DFT results

Calculations on orthorhombic Sn$_5$ZrMn$_4$O$_{15}$ (Cmm2, no. 35) with PBE+U yield an a-axis length of 5.384 Å, a b of 26.23 Å and a unit-cell edge length c of 4.904 Å.

With PBE, we obtain for Sr2TiNbO6 (P4/mmm) (at 8 GPa) an a-axis length of 3.947 Å, a unit-cell edge length c of 7.880 Å, a mass per unit volume of 5.573 g/cm^3, a mean nearest-neighbour distance of 2.114 Å, a d$_{min}$(Nb–first shell) of 1.973 Å and a d$_{max}$ from Nb to its first coordination shell of 1.988 Å.

Calculations on monoclinic HfO2 (P21/c) (+3% uniaxial strain along [010]) with PBE yield an a-axis length of 5.079 Å, a b of 5.345 Å, a unit-cell edge length c of 5.261 Å, a mass per unit volume of 9.919 g/cm^3, a mean nearest-neighbour distance of 2.095 Å and a d$_{min}$(O–first shell) of 2.061 Å. In the lab, HfO2 (P21/c) shows a = 5.116, b = 5.172, c = 5.295 Å (on the paper's own axes). In the lab, unstrained HfO2 (monoclinic, P21/c) shows a density of 10.3 g/cm³ (powder).

With PBEsol, we obtain for 2H-CuInO2 (P63/mmc) (-1.2% biaxial strain in the (0001) plane) an a-axis length of 3.260 Å, a unit-cell edge length c of 11.67 Å, a mass per unit volume of 6.505 g/cm^3, a mean nearest-neighbour distance of 1.921 Å and an out-of-plane strain normal to (0001) of 0.775 %.

With r2SCAN, we obtain for Mo2As2O (R-3m) an a-axis length of 4.247 Å, a unit-cell edge length c of 19.19 Å, a mass per unit volume of 5.946 g/cm^3, a mean nearest-neighbour distance of 2.115 Å, a d$_{min}$(O–first shell) of 1.890 Å and a d$_{max}$ from O to its first coordination shell of 1.890 Å.

With PBEsol, we obtain for monoclinic CaCrCl$_5$ (C2/c, no. 15) (spins ferromagnetic) an a-axis length of 10.58 Å, a b of 7.595 Å, a unit-cell edge length c of 9.043 Å, a mass per unit volume of 2.675 g/cm^3, a mean nearest-neighbour distance of 2.367 Å and a β (conventional cell) of 113.0 °.

With LDA, we obtain for CrPdOSe (Pm) (+3% uniaxial strain along [100]) an a-axis length of 5.279 Å, a b of 3.020 Å, a unit-cell edge length c of 7.100 Å, a mass per unit volume of 7.671 g/cm^3, a mean nearest-neighbour distance of 2.056 Å and a d$_{min}$(O–first shell) of 1.933 Å.

Calculations on monoclinic Pb$_7$Bi$_4$Se$_{13}$ (C2/m, no. 12) with PBEsol yield an a-axis length of 14.00 Å, a b of 4.206 Å, a unit-cell edge length c of 23.44 Å, a mass per unit volume of 8.029 g/cm^3, a mean nearest-neighbour distance of 2.890 Å and a β (conventional cell) of 96.73 °. When it is measured, a = 13.991, b = 4.262, c = 23.432 Å (300 K, on the paper's own axes) and the density is 8.06 g/cm³ (monoclinic, single crystal, 100 K, calculated from X-ray cell, X-ray diffraction).